First-principles data

When Ga2AlN3 in Imm2 is calculated with r2SCANh (remark: without LO-TO splitting), the highest zone-center phonon is 723 cm-1.
We ran HSE06 hybrid DFT on SrZn2O3 in Cmc21, #36 (remark: without LO-TO splitting) and found that its highest zone-center phonon is 569 cm-1.
We ran HSEsol on Tl3TaSe4 in I-43m (remark: without LO-TO splitting) and found that its highest zone-center phonon is 282 cm-1.
When Sc3VO6 in Ia-3 is calculated with r2SCAN+U (remark: without LO-TO splitting), the highest zone-center phonon is 667 cm-1.
We ran r2SCANh on LuBiO3 in R3c, #161 (remark: without LO-TO splitting) and found that its highest zone-center phonon is 648 cm-1.
When Y2Zr2O7 in Fd-3m, #227 is calculated with r2SCAN meta-GGA (remark: without LO-TO splitting), the highest zone-center phonon is 778 cm-1.
When KBaGdMo3O12 in Cc, #9 is calculated with r2SCAN+U (remark: without LO-TO splitting), the highest zone-center phonon is 956 cm-1.
We ran r2SCAN+U on columbite MnNb2O6 (remark: without LO-TO splitting) and found that its highest zone-center phonon is 863 cm-1.
We ran HSEsol on chalcopyrite BeSiAs2 in I-42d, #122 (remark: without LO-TO splitting) and found that its highest zone-center phonon is 575 cm-1.
We ran r2SCANh on monoclinic Li2SnO3 in C2/c, #15 (remark: without LO-TO splitting) and found that its highest zone-center phonon is 658 cm-1.
We ran PBE0 on DyAlO3 perovskite (remark: without LO-TO splitting) and found that its highest zone-center phonon is 743 cm-1.
When Ag2CdO4 in I41/amd, #141 is calculated with r2SCANh (remark: without LO-TO splitting), the highest zone-center phonon is 626 cm-1.
We ran HSE06 hybrid DFT on B3 MgO (remark: without LO-TO splitting) and found that its highest zone-center phonon is 504 cm-1. Experimentally, MgO (rocksalt, Fm-3m) has a highest zone-centre phonon of 396 cm⁻¹ (single crystal, 300 K, infrared spectroscopic ellipsometry).
When Bi4Ta2O11 in P-1 is calculated with HSE06 hybrid DFT (remark: without LO-TO splitting), the highest zone-center phonon is 917 cm-1.
We ran r2SCANh on orthorhombic ZnTa2O6 (remark: without LO-TO splitting) and found that its highest zone-center phonon is 905 cm-1.
We ran PBE0 on BaLu2O4 in Cmcm (remark: without LO-TO splitting) and found that its highest zone-center phonon is 597 cm-1.
When orthorhombic CaTa2O6 is calculated with HSE06 hybrid DFT (remark: without LO-TO splitting), the highest zone-center phonon is 922 cm-1.
We ran r2SCANh on ScPaSe4 in R-3m (remark: without LO-TO splitting) and found that its highest zone-center phonon is 185 cm-1.
We ran r2SCAN meta-GGA on Li3Nb3TeO12 in P1, #1 (remark: without LO-TO splitting) and found that its highest zone-center phonon is 911 cm-1.
We ran r2SCANh on CuScS2 in P3m1 (remark: without LO-TO splitting) and found that its highest zone-center phonon is 374 cm-1.
When KGdCuO3 in C2/m, #12 is calculated with r2SCAN+U (remark: without LO-TO splitting), the highest zone-center phonon is 611 cm-1.
We ran r2SCANh on LuZnGaO4 in R3m, #160 (remark: without LO-TO splitting) and found that its highest zone-center phonon is 685 cm-1.
We ran r2SCANh on KNa2GaO3 in Pnma (remark: without LO-TO splitting) and found that its highest zone-center phonon is 766 cm-1.
When Ca2ScRuO6 in P21/c is calculated with r2SCAN meta-GGA (remark: without LO-TO splitting), the highest zone-center phonon is 764 cm-1.